Calculated properties

In experiments on unstrained CdP2 (P43212), the band gap is 2.02 eV (single crystal, 293 K).
Q: What does optB86b-vdW give for CdP2 [Pna21] (-2.4% biaxial strain in the (001) plane)?
A: The calculated smallest valence-to-conduction band gap at the same k-point is 1.571 eV.

Q: What does PBEsol give for K₂CuAuO₄ [Amm2, #38]?
A: The calculated smallest valence-to-conduction band gap at the same k-point is 0.991 eV.

Task: estimate the HSE06 result for ZrPtSn [F-43m].
Answer: calculated smallest valence-to-conduction band gap at the same k-point 2.160 eV

Task: estimate the GW (G0W0@r2SCAN) result for pyrargyrite (Ag3SbS3) [R3c].
Answer: calculated smallest valence-to-conduction band gap at the same k-point 2.551 eV

Task: estimate the TPSSh result for SiC₂N₄ [Pn3̄m, #224] (P = 4 GPa).
Answer: calculated smallest valence-to-conduction band gap at the same k-point 5.333 eV

Task: estimate the r2SCAN result for Ca₂BN₂H [R3̄m, #166].
Answer: calculated smallest valence-to-conduction band gap at the same k-point 3.481 eV

Task: estimate the M06-HF result for Pb₄Cd₂S₃Se₃ [C2/m, #12] (uniaxially strained by +0.75% along [010]).
Answer: calculated smallest valence-to-conduction band gap at the same k-point 5.877 eV

Task: estimate the HSEsol result for Ba₆HfO₈ [Fm3̄m, #225].
Answer: calculated smallest valence-to-conduction band gap at the same k-point 3.733 eV